## orthorhombic NiGd in Cmcm, no. 63
revPBE results
formation energy: -0.41 eV/atom
experiment: formation enthalpy -60 kJ/mol, or -0.31 eV per atom (by direct synthesis calorimetry)

## Ba3Zr2S7 in P42/mnm
optB86b-vdW results
formation energy: -2.03 eV/atom

## rhombohedral TiF3 in R-3c
BEEF-vdW results
formation energy: -3.45 eV/atom
experiment: formation enthalpy -1435 kJ/mol, or -3.718 eV/atom (298 K)

## monoclinic LiN3 in C2/m, no. 12
B3LYP results
formation energy: -0.03 eV/atom
experiment: formation enthalpy 11 kJ/mol

## NaBH4 in P42/nmc
DFT-r2SCAN results
formation energy: -0.39 eV/atom
experiment: NaBH4 (Fm-3m): formation enthalpy -0.316 eV/atom (298 K)

## Tl2SeO4 in Pnma
DFT-PBEsol results
remark: it relaxed far from the starting structure
formation energy: -0.83 eV/atom
experiment: formation enthalpy -151 kcal/mol, or -0.935 eV/atom (298 K)

## spinel CdCr2Se4 in Fd-3m
DFT-HSE06 results
formation energy: -0.86 eV/atom

## body-centered cubic Ag3PO4
HSE06+D3 results
formation energy: -1.13 eV/atom
experiment: formation enthalpy -1005 kJ/mol (298 K)

## covellite CuS
SCAN results
formation energy: -0.27 eV/atom
experiment: formation enthalpy -53 kJ/mol (hexagonal)

## Heusler Rh2MnSn in Fm-3m
DFT-PBE results
formation energy: -0.41 eV/atom

## body-centered tetragonal NbO2 in I4_1/a, no. 88
DFT (LDA) results
formation energy: -2.90 eV/atom
experiment: formation enthalpy -796.2 kJ/mol (298 K)

## hexagonal Ni2P in P-62m, no. 189
r²SCAN-L results
formation energy: -0.41 eV/atom
experiment: formation enthalpy -184.9 kJ/mol (hexagonal, 298 K)

## tetragonal WBaO4
HSEsol results
formation energy: -2.72 eV/atom
experiment: formation enthalpy -402 kcal/mol, or -2.91 eV/atom (298 K)

## tetragonal GeO2
rVV10 results
formation energy: -1.71 eV/atom
experiment: formation enthalpy -580.1 kJ/mol (298.15 K)

## CaSiN2 in Pbca
revPBE+D3 results
formation energy: -1.36 eV/atom

## B1 YbAs
DFT-r2SCAN results
formation energy: -1.38 eV/atom
experiment: formation enthalpy -61.8 kcal/mol (NaCl structure)

## CsCl-type CsI
LAK results
formation energy: -1.74 eV/atom
experiment: formation enthalpy -342 kJ/mol (298 K)

## PrLuSe3 in Cmcm
rVV10 results
formation energy: -1.85 eV/atom

## kalininite (Cr2ZnS4)
rVV10 results
formation energy: -0.81 eV/atom

## monoclinic Ga4BaSe7 in Pc, no. 7
MS2 results
formation energy: -0.92 eV/atom

## monoclinic Hg2SO4 in P2/c, no. 13
DFT-PBEsol results
formation energy: -1.01 eV/atom
experiment: formation enthalpy -741.1 kJ/mol (298 K)

## orthorhombic IrS2 in Pnma, no. 62
PET-OMat (a learned potential that was trained on PBE), at its own relaxed structure and not DFT's results
formation energy: -0.38 eV/atom
experiment: formation enthalpy -138 kJ/mol

## orthorhombic CuRb2Cl4 in Cmce, no. 64
DFT (LDA) results
formation energy: -1.55 eV/atom

## orthorhombic BiSeI in Pnma, no. 62
vdW-DF-cx results
formation energy: -0.42 eV/atom
experiment: formation enthalpy -27.2 kcal/mol (vapour pressure measurement)

## Tm2S3 in Ia-3
DFT-PBEsol results
formation energy: -2.11 eV/atom

## Ag5IO6 in R-3c
BLYP results
formation energy: -0.14 eV/atom

## TbScO3 in Pnma
HSE06+D3 results
formation energy: -3.81 eV/atom

## trigonal Cd2SrSb2 in P-3m1, no. 164
RPBE results
formation energy: -0.53 eV/atom

## AuCu3-type In3Tm
DFT-PBE results
formation energy: -0.37 eV/atom

## Ni2SiO4 spinel
PBE+U results
formation energy: -2.00 eV/atom
experiment: formation enthalpy -328 kcal/mol (spinel, 298 K)

## CrC6O6 in Pnma
r²SCANh results
formation energy: -0.73 eV/atom

## orthorhombic CoBaF4 in Cmc2_1, no. 36
BLYP results
formation energy: -2.96 eV/atom